monoclinic P1 Ru1 Se1 (#14) by DFT-HSE06 => volume 16 Å³/atom
In4GaPAs4 (Imm2), -2.4% uniaxial strain along [010] by HISS => volume 26 Å³/atom
orthorhombic In3 Ni3 Rh3 Sc1 Y2 (#44), -0.5% biaxial strain in the (010) plane by DFT-HSE06 => volume 17 Å³/atom
rhombohedral Au2 Ca1 Si1 (#166) by BEEF-vdW => volume 22 Å³/atom
rhombohedral Bi1 I6 Li2 Na1 (#146), +1.5% biaxial strain in the (0001) plane by DFT-r2SCAN => volume 37 Å³/atom
monoclinic ordered TiTa0.5Nb0.5Cu4 (#12) by PET-OMAD-S (machine-learned potential) => volume 13 Å³/atom
Fe5Ge (C2/m) by DFT-HSE06 (remark: doubtful) => volume 13 Å³/atom
cubic SnI4 (tin tetraiodide) (#215) by PET-OMAD-S+D3(BJ) (machine-learned potential) => volume 38 Å³/atom; vs experiment: SnI4 (Pa-3): volume 46.07 Å³/atom (diffraction)
Y2ScInN4 (Cmmm), at 2.5 GPa by DFT-PBEsol => volume 13 Å³/atom
tetragonal Ag1 Cu1 Zr4 (#123) by OFR2 => volume 20 Å³/atom
rhombohedral ordered AlP0.4As0.4Sb0.2 (#160) by HISS => volume 23 Å³/atom
orthorhombic Ag1 Fr1 O2 (#63) by DFT-r2SCAN => volume 25 Å³/atom
rock-salt scandium phosphide (#225) by DFT-HSE06 => volume 19 Å³/atom; vs experiment: volume 18.74 Å³/atom (diffraction)
tetragonal Hf1 Pd6 Zn1 (#123), +0.75% biaxial strain in the (001) plane by DFT-r2SCAN => volume 15 Å³/atom
antiperovskite Sc3SnC by DFT (LDA) => volume 18 Å³/atom
ReO3-type calcium hexafluorozirconate by TM => volume 20 Å³/atom
rhombohedral ordered Mg0.5Zn0.5O (#160) by DFT-r2SCAN => volume 12 Å³/atom
CuAu2AsS4 (I-42m) by DFT-HSE06 => volume 21 Å³/atom
rhombohedral Ba3 O9 Sc4 (#148), +1.5% biaxial strain in the (11-20) plane by r2SCAN+rVV10 => volume 15 Å³/atom
orthorhombic Al1 La1 O8 Ta2 (#65) by MACE-MPA-0 (machine-learned potential) => volume 13 Å³/atom
orthorhombic ordered In0.5Ga0.5P0.5Sb0.5 (#25) by DFT-r2SCAN => volume 27 Å³/atom
orthorhombic Ga2 In1 P3 (#36), +1.2% biaxial strain in the (100) plane by GFN1-xTB (tight binding) => volume 24 Å³/atom
TaMoRu2Au2 (Amm2) by DFT-r2SCAN => volume 16 Å³/atom
rhombohedral Ba3 O3 Sr1 (#160) by LAK => volume 31 Å³/atom
tetragonal Cu2 Li2 S4 Ti1 (#121) by optB86b-vdW => volume 19 Å³/atom
cubic Mo1 Nb1 V2 (#216) by PET-OMAD-S (machine-learned potential) => volume 15 Å³/atom
monoclinic ordered Cd0.4Hg0.6S0.2Te0.8 (#8) by DFT-r2SCAN => volume 33 Å³/atom
rhombohedral Al4 Ir2 Rh1 (#166) by DFT-PBEsol => volume 15 Å³/atom
orthorhombic Bi2 O7 Sr2 (#74), -0.8% uniaxial strain along [001] by r2SCAN+D3(BJ)+SOC => volume 15 Å³/atom
trigonal Al6 Cu1 Ru2 (#164) by DFT-r2SCAN => volume 16 Å³/atom
Cs4RbCuO2Te (P4/mmm) by HISS => volume 36 Å³/atom
β-TaNO (#14), -0.8% biaxial strain in the (010) plane by DFT-r2SCAN => volume 11 Å³/atom; vs experiment: unstrained TaNO (P21/c): volume 10.76 Å³/atom (diffraction)